ordered PbHgSe1.5Te0.5 in R3m
functional: PBEsol+D3
volume per atom: 33.6 Å³ per atom

cobalt monoboride (CoB) in Cmcm, +1.12% shear, axes [010] and [100]
functional: HSE06
computed band gap: 0.00 eV
measured: unstrained CoB (Pnma): band gap = 0 eV (a metal, no gap)

Cd3SnSeTe3 in P4/mmm
functional: HSE06
lowest Γ-point phonon frequency excluding acoustic modes (imaginary reported as negative): -58.25 cm⁻¹

ZrWFe2 in P4/mmm
functional: PBEsol
remark: without LO-TO splitting
highest phonon wavenumber at q = 0 (without LO–TO splitting): 218 cm⁻¹

Sr4Te3 in R-3m
functional: PBEsol
VRH shear modulus G: 14.46 GPa
Young's modulus (Voigt–Reuss–Hill average): 36.87 GPa
elastic constant C11: 45.49 GPa
elastic constant C12: 17.83 GPa
elastic constant C13: 17.70 GPa
elastic constant C33: 48.50 GPa

CaNiCu2 in R3m
functional: HSE06
volume per atom: 17.9 Å³ per atom

rutile stannic oxide in P42/mnm
functional: HSE06@PBE
computed Eg^dir: 2.724 eV
measured: band gap = 3.6 eV (300 K, optical)

Sr5ZnO6 in C2/m
functional: r2SCAN
remark: without LO-TO splitting
highest phonon wavenumber at q = 0 (without LO–TO splitting): 458 cm⁻¹